First-principles data

Compound, Symmetry, Case, Method, Remark, Incompressibility [GPa], experiment
Zn5S2SeTe2, I-4m2, -, DFT-LDA, -, 78, -
Y4LaN5, "R-3m, #166", -, r²SCAN, -, 160, -
Ag4NaCl5, "C2/m, #12", -, GFN1-xTB (tight binding), -, 38, -
Nb, "Im-3m, #229", -, GGA-PBEsol, -, 184, bulk modulus 170 GPa (bcc)
ordered NiGe0.5Si0.5, "Pmn21, #31", -, MACE-MPA-0 (machine-learned potential), -, 148, -
Rh5La, "P6/mmm, #191", -, PET-OMat-S (machine-learned potential), -, 160, -
Al3As2Sb, "I-4m2, #119", on the lattice of Ga3As2Sb, GGA-PBEsol, -, 69, -
Cu2NF, P-4m2, -, revPBE, -, 89, -
CsCl-type AlIr, -, -, MACE-MPA-0 (machine-learned potential), -, 266, -
TaNb5C5, Cm, -, PET-OMat-S (machine-learned potential), -, 235, -
Sc2YN3, "C2/m, #12", C2/m order with 50% unlike pairs, PET-OMAD-S+D3(BJ) (machine-learned potential), -, 194, -
La3Cs3Si2Cl4, "Cc, #9", -, PET-OMat-S+D3(BJ) (machine-learned potential), -, 20, -
hexagonal diamond Si, -, -, CHGNet 0.3.0 (machine-learned potential), -, 85, "Si (diamond structure, Fd-3m): bulk modulus 102 GPa (single crystal)"
InAgBa2O4, "P4/mmm, #123", -, GGA-PBE, -, 77, -
WZ InAs, -, -, DFT-LDA, -, 61, "InAs (zincblende, F-43m): bulk modulus 60 GPa"
wurtzite InSb, -, at 0.5 GPa, GGA-PBE, -, 39, InSb (F-43m) at ambient pressure: bulk modulus 46.6 GPa (293 K)
Hg2SSe, Cm, -, Stillinger-Weber (force field), -, 59, -
PtCo4Fe5, "P4/mmm, #123", -, SevenNet-0 (machine-learned potential), doubtful: it relaxed to a cell whose proportions differ from the given one's by over 8%, 97, -
TiSiO4, I-4, -, rigid-ion Morse (force field), -, 109, -
rock-salt AgBr, Fm-3m, -, optB88-vdW, -, 42, "bulk modulus 40.6 GPa (rock salt, 298 K, adiabatic, ultrasonic pulse)"
NaAlSi, P4/nmm, -, WC, -, 42, -
rock-salt GaN, Fm-3m, -, DFT-LDA, -, 255, "bulk modulus 208 GPa (NaCl type, high-pressure phase, equation-of-state fit, high-pressure X-ray diffraction)"
ReO3-type WO3, -, -, PET-MAD-S 1.6 (machine-learned potential), -, 221, WO3 (P21/c): bulk modulus 27 GPa
Mn, "Im-3m, #229", -, GGA-PBE, not the ground state; doubtful, 247, "Mn (I-43m): bulk modulus 131 GPa (powder, X-ray diffraction in a diamond anvil cell to 42 GPa)"
SnZrO3, Pm-3m, on the lattice of PbZrO3, DFT-LDA, -, 177, -
ordered CuIn0.5Ga0.5O2, "P-3m1, #164", -, GGA-PBE, -, 133, -
SbGa4As5, Cm, -, GFN1-xTB (tight binding), -, 63, -
BiIn5, "R-3m, #166", -, PET-OMat-S (machine-learned potential), doubtful: it relaxed to a cell whose proportions differ from the given one's by over 8%, 31, -
Sn3N4, "I-43d, #220", -, PBEsol+D3, -, 78, "Sn3N4 (γ, spinel, Fd-3m): bulk modulus 149 GPa (equation of state)"
Ga2YN3, "Cm, #8", -, PET-MAD-S 1.6 (machine-learned potential), -, 142, -
Li2NbBiO6, R3, -, MACE-MPA-0 (machine-learned potential), -, 75, -
Al8ZrBa, "C2/m, #12", -, MACE-MPA-0 (machine-learned potential), -, 64, -